monoclinic Cu$_{2}$In (C2/m) by AM05 => density of states N(E) averaged over approximately E$_{F}$ ± 0.2 eV 0.247 states/eV per atom, energy per atom referenced to the P63/mmc structure -14.89 meV/atom
tetragonal Fe$_{2}$AuCo$_{2}$NiGa$_{2}$ (P$\bar{4}$m2) by AM05+SOC => density of states N(E) averaged over approximately E$_{F}$ ± 0.2 eV 0.782 states/eV per atom, highest spin moment of any atom 2.651 μB, magnitude of the largest atomic orbital magnetic moment 0.058 μB
cubic MnGa$_{4}$ (Im$\bar{3}$m), ε$_{biax}$ = +2% in the (110) plane, all other strains zero by r2SCAN (remark: not the ground state) => density of states N(E) averaged over approximately E$_{F}$ ± 0.2 eV 0.296 states/eV per atom, spin polarisation in the vicinity of the Fermi level 73.48 %, highest spin moment of any atom 1.242 μB, element-resolved orbital moment for the most magnetic element -0.005 μB, strain energy 9.689 meV/atom, average of the two in-plane principal stresses (tension taken as positive) 4.344 GPa; vs experiment: unstrained MnGa4 (cubic PtHg4 type, Im-3m): ordered moment 0.8 μB (for Mn, 1.5 K, neutron powder diffraction)
cubic Ti$_{2}$Pt$_{6}$B (Fm$\bar{3}$m) by r2SCAN => density of states N(E) averaged over approximately E$_{F}$ ± 0.2 eV 1.051 states/eV per atom, spin polarisation in the vicinity of the Fermi level 82.39 %, highest spin moment of any atom 0.980 μB
rhombohedral WPd$_{4}$ (R$\bar{3}$m) by OFR2 => density of states N(E) averaged over approximately E$_{F}$ ± 0.2 eV 1.137 states/eV per atom
ZrFeCo4 (F-43m), -3.6% biaxial strain in the (001) plane by PBEsol => density of states N(E) averaged over approximately E$_{F}$ ± 0.2 eV 1.116 states/eV per atom, spin polarisation in the vicinity of the Fermi level -60.56 %, highest spin moment of any atom 2.720 μB, magnetocrystalline anisotropy K per atom (K > 0 for an easy axis) 0.079 meV/atom, magnetocrystalline anisotropy energy per unit volume (positive values favor an easy axis) 1.069 MJ/m³, element-resolved orbital moment for the most magnetic element 0.079 μB
trigonal CoCu$_{2}$ (P$\bar{3}$m1), -1.5% (0001) biaxial strain by mBEEF => density of states N(E) averaged over approximately E$_{F}$ ± 0.2 eV 0.520 states/eV per atom, average Fermi velocity 5.480 10⁵ m/s, spin polarisation in the vicinity of the Fermi level -47.46 %, highest spin moment of any atom 1.825 μB
Ba3GeAlSn2 (Imm2), -3% uniaxial strain along [100] by HISS => density of states N(E) averaged over approximately E$_{F}$ ± 0.2 eV 0.466 states/eV per atom, strain energy 6.621 meV/atom, uniaxial stress σ (positive in tension) -2.105 GPa
orthorhombic In$_{2}$SnSe (Pmn2$_{1}$) by PBEsol => density of states N(E) averaged over approximately E$_{F}$ ± 0.2 eV 0.124 states/eV per atom
tetragonal Sr$_{4}$Au$_{3}$Sb (I4/mmm), -1% (001) biaxial strain by mTASK => density of states N(E) averaged over approximately E$_{F}$ ± 0.2 eV 0.474 states/eV per atom
tetragonal Co$_{2}$Ag$_{3}$Al$_{3}$ (P4/mmm), at 5 GPa by SCAN+rVV10 => density of states N(E) averaged over approximately E$_{F}$ ± 0.2 eV 0.331 states/eV per atom, spin polarisation in the vicinity of the Fermi level -11.81 %, highest spin moment of any atom 1.181 μB
tetragonal AlMnPd$_{6}$ (P4/mmm) by r2SCAN => density of states N(E) averaged over approximately E$_{F}$ ± 0.2 eV 0.785 states/eV per atom, spin polarisation in the vicinity of the Fermi level -11.44 %, VRH shear modulus G 41.18 GPa, Young's modulus E in the Hill approximation 114.3 GPa, elastic stiffness constant C$_{11}$ 257.6 GPa, elastic stiffness constant C$_{12}$ 96.53 GPa